## La2GeMoN4 (P-6m2, No. 187)
PET-MAD-S 1.6 (machine-learned potential) results
remark: without LO-TO splitting
highest optical phonon frequency at Γ: 631 cm-1

## Pb2SnTiO6 (Pmm2, No. 25)
r2SCAN results
remark: without LO-TO splitting
highest optical phonon frequency at Γ: 722 cm-1

## TlAlPAs (Pmm2, No. 25)
PET-OMat-S (machine-learned potential) results
remark: without LO-TO splitting
highest optical phonon frequency at Γ: 385 cm-1

## Ti2NiSi6 (I4/mmm, No. 139)
PET-OMat-S (machine-learned potential) results
remark: without LO-TO splitting
highest optical phonon frequency at Γ: 375 cm-1

## zirconium silicon telluride (P4/nmm, No. 129), +1% equibiaxial strain in (100), other strain components zero
LDA results
remark: without LO-TO splitting
highest optical phonon frequency at Γ: 335 cm-1

## GaAlO3, two-dimensional structure
PET-OMat-S (machine-learned potential) results
remark: without LO-TO splitting
highest optical phonon frequency at Γ: 784 cm-1

## GeSi9 (R3m)
GFN1-xTB (tight binding) results
remark: without LO-TO splitting
highest optical phonon frequency at Γ: 443 cm-1

## rock-salt yttrium arsenide, at a pressure of 3 GPa
PBEsol results
remark: without LO-TO splitting
highest optical phonon frequency at Γ: 204 cm-1

## hafnium silicate (P-6m2, No. 187), +2% equibiaxial strain in (10-10), other strain components zero
PBEsol results
remark: without LO-TO splitting
highest optical phonon frequency at Γ: 1093 cm-1
lab value: unstrained HfSiO4 (I41/amd): highest zone-centre phonon = 1022 cm⁻¹ (powder, Raman spectroscopy)

## cubic Sr2ZnMoO6, at a pressure of 5 GPa
PBE results
remark: without LO-TO splitting
highest optical phonon frequency at Γ: 832 cm-1

## zinc-blende AlAs (F-43m)
optB88-vdW results
remark: without LO-TO splitting
highest optical phonon frequency at Γ: 346 cm-1
lab value: highest zone-centre phonon = 363 cm⁻¹ (zinc blende, Raman)

## hcp hafnium
PBEsol results
remark: without LO-TO splitting
highest optical phonon frequency at Γ: 104 cm-1

## ordered GaTe0.5Se0.5 (Fmmm, No. 69)
PET-OMAD-S (machine-learned potential) results
remark: without LO-TO splitting
highest optical phonon frequency at Γ: 249 cm-1

## wurtzite CdO (P63mc), +3% biaxial strain in the (11-20) plane
PET-OMat-S (machine-learned potential) results
remark: without LO-TO splitting
highest optical phonon frequency at Γ: 418 cm-1
lab value: unstrained CdO (rocksalt, Fm-3m): highest zone-centre phonon = 262 cm⁻¹ (infrared measurements)

## HfZrO4 (Cmmm)
PBEsol results
remark: without LO-TO splitting
highest optical phonon frequency at Γ: 784 cm-1

## B2 PtAl (Pm-3m, No. 221)
PET-OMat-S (machine-learned potential) results
remark: without LO-TO splitting
highest optical phonon frequency at Γ: 209 cm-1

## HfZrTi2S8 (Pmm2, No. 25)
MACE-MPA-0+D3(BJ) (machine-learned potential) results
remark: without LO-TO splitting
highest optical phonon frequency at Γ: 368 cm-1

## CdZnSeTe (Pmm2, No. 25), -2.4% equibiaxial strain in (100), other strain components zero
BLYP+D3 results
remark: without LO-TO splitting
highest optical phonon frequency at Γ: 215 cm-1

## Ru2CoNi (P4/mmm, No. 123)
PBE results
remark: without LO-TO splitting
highest optical phonon frequency at Γ: 233 cm-1

## hexagonal Na3Bi (P63/mmc)
r2SCAN results
remark: without LO-TO splitting
highest optical phonon frequency at Γ: 194 cm-1

## Li2SnGa2As (P3m1, No. 156)
PET-OMAD-S (machine-learned potential) results
remark: without LO-TO splitting
highest optical phonon frequency at Γ: 253 cm-1

## Ga2ScB3P6 (P3m1)
PET-OMAD-S (machine-learned potential) results
remark: without LO-TO splitting
highest optical phonon frequency at Γ: 719 cm-1

## ScNbB4 (Pmmm)
MACE-MPA-0 (machine-learned potential) results
remark: without LO-TO splitting
highest optical phonon frequency at Γ: 786 cm-1

## tetragonal barium peroxide
PBEsol results
remark: without LO-TO splitting
highest optical phonon frequency at Γ: 919 cm-1
lab value: highest zone-centre phonon = 843 cm⁻¹ (powder, Raman)

## silver cobalt oxide (R-3m, No. 166), uniaxial ε_[0001] = +1.5%, ε⊥ = 0
r2SCAN results
remark: without LO-TO splitting
highest optical phonon frequency at Γ: 644 cm-1

## Hf3VO8 (Pmmm, No. 47)
PET-OMat-S (machine-learned potential) results
remark: without LO-TO splitting
highest optical phonon frequency at Γ: 749 cm-1

## AuAgHg2 (Fm-3m, No. 225), lattice fixed to that of AuAgGa2
MACE-MPA-0 (machine-learned potential) results
remark: without LO-TO splitting
highest optical phonon frequency at Γ: 137 cm-1

## Y2S2Se (P-3m1)
PBE+D3(BJ) results
remark: without LO-TO splitting
highest optical phonon frequency at Γ: 303 cm-1

## zinc-blende GaSb (F-43m), +2% biaxial strain in the (001) plane, other dimensions held
LDA results
remark: without LO-TO splitting
highest optical phonon frequency at Γ: 219 cm-1
lab value: unstrained GaSb (zinc blende, F-43m): highest zone-centre phonon = 225.6 cm⁻¹ (Raman scattering)

## IrCo3Si4 (R3), -1% uniaxial strain along [0001]
r2SCAN results
remark: without LO-TO splitting
highest optical phonon frequency at Γ: 444 cm-1

## SiGe (Imm2), -2% biaxial strain in the (001) plane
PBE results
remark: without LO-TO splitting
highest optical phonon frequency at Γ: 482 cm-1
lab value: Si0.5Ge0.5 (diamond-type random alloy, Fd-3m): highest zone-centre phonon = 490 cm⁻¹ (film, 300 K, Raman scattering)

## WSO6 (P42_12, No. 90)
PET-MAD-S 1.6 (machine-learned potential) results
remark: without LO-TO splitting
highest optical phonon frequency at Γ: 1278 cm-1